DFT results

With MACE-MPA-0 (machine-learned potential), we obtain for SnGeO4 (I-4) an atomic volume of 19.9 Å3/atom.
With r2SCAN, we obtain for AlB₃As₄ (R3m) ([11̄00] axis strained uniaxially by +3%) an atomic volume of 16.2 Å3/atom.
With r2SCAN, we obtain for Ga7P6Sb (R3m) an atomic volume of 21.3 Å3/atom.
Measurements on C8H6Cl2N2 (Pca21) find a volume of 11.31 Å³/atom (293 K, diffraction). With r²SCAN+D3(BJ), we obtain for C₈H₆Cl₂N₂ (Pca2₁) an atomic volume of 11.0 Å3/atom.